First-principles data

OZr3, (10-10)-cut slab, about 8 Å thick / r²SCAN / average DOS within approximately ±0.2 eV of the Fermi level: 0.623 states/eV per atom
monoclinic BiNa3O4(010) slab (P2/c, No. 13), 13.4 Å film / LDA / computed energy gap: 1.04 eV; vs expt.: bulk BiNa3O4 (monoclinic, P2/c): band gap 2.61 eV (powder)
Zn6S5Te (C2), (100) surface, 11.6 Å film / LDA (remark: doubtful: it includes the strain energy of another functional's geometry) / specific surface energy: 0.61 J m⁻²
tetragonal Al2CuSc3(101) slab (P4/mmm, No. 123), 6.1 Å film / vdW-DF3-opt2 (remark: doubtful: it includes the strain energy of another functional's geometry) / specific surface energy: 1.62 J m⁻²